Computed values

rhombohedral bismuth(III) sulfide (R-3m) by LDA => bulk modulus B_0 48 GPa [experiment: Bi2S3 (Pnma): bulk modulus 36.6 GPa]
monoclinic AlWMo2 (P2/m), (100)-plane biaxial strain: +1.6%, cell clamped out of plane by PBE => calculated band gap E_g 0.00 eV
rhombohedral Sc2InGaO6 (R3), under biaxial strain of -2.4% in the (0001) plane by PBEsol => direction-averaged in-plane stress σ_ip (positive for tension) -8.813 GPa
δ1-molybdenum mononitride by PET-MAD-S 1.6 (machine-learned potential) => lowest optical phonon frequency at Γ (imaginary shown as negative) 301.4 1/cm
TiHfO4 (F-43m), on the lattice of GeHfO4 by LDA => lowest optical phonon frequency at Γ (imaginary shown as negative) -148.8 1/cm, mean electronic dielectric constant ε_∞ 2.732, direction-averaged n(0) 1.653, extraordinary minus ordinary refractive index 0.000 [experiment: TiHfO4 (orthorhombic, Pbcn): refractive index 2.2 (film, at 550 nm, annealed, XPS Hf:Ti 0.38:0.62)]
monoclinic zirconium titanate (C2/m), under biaxial strain of -0.75% in the (010) plane by r2SCAN => calculated band gap E_g 3.79 eV [experiment: unstrained ZrTiO4 (alloy, Pbcn): band gap 3.65 eV (diffuse reflectance at room temperature)]
rhombohedral MgZn2O3 (R3) by PBEsol => static dielectric constant ε_0 8.3
CsCl-type MgEr by r2SCAN (remark: doubtful; without LO-TO splitting) => highest Γ-point phonon frequency 219 1/cm
AlN (F-43m) by GW (G0W0 from LDA) => calculated min. direct gap 5.795 eV [experiment: AlN (F-43m): smallest direct gap 5.93 eV (film, spectroscopic ellipsometry)]
SrSn2Si2 (P-3m1) by r2SCAN (remark: doubtful) => density of states N(E) averaged over approximately E_F ± 0.2 eV 0.247 states/eV per atom
CoPtCu (P3m1) by PET-OMat-S (machine-learned potential) => bulk modulus B_0 186 GPa
monoclinic TaNb2P3 (Cm) by PET-MAD-S 1.6 (machine-learned potential) => bulk modulus B_0 173 GPa
cubic RuPb2TaO6 (Fm-3m), under biaxial strain of -3% in the (111) plane by PBE => cell length a 8.011 Å, ρ 10.27 g/cm³, mean NN distance 2.147 Å, shortest Pb–neighbor distance in the first coordination shell 2.767 Å, maximum distance from Pb to its first-shell neighbors 2.946 Å, out-of-plane strain normal to (111) 3.736 %
orthorhombic Ge7Si (Pmm2), under biaxial strain of -3% in the (100) plane by PBEsol (remark: without LO-TO splitting) => highest Γ-point phonon frequency 405 1/cm
In2GaAlN4 (Pm), +2% uniaxial strain along [010] by LDA => volume 13.1 Å3/atom
monoclinic TiPt2PdSi4 (Pm), under biaxial strain of -4.5% in the (001) plane by r2SCAN => density of states N(E) averaged over approximately E_F ± 0.2 eV 0.499 states/eV per atom, energy relative to the unstrained structure 54.07 meV/atom, direction-averaged in-plane stress σ_ip (positive for tension) -13.25 GPa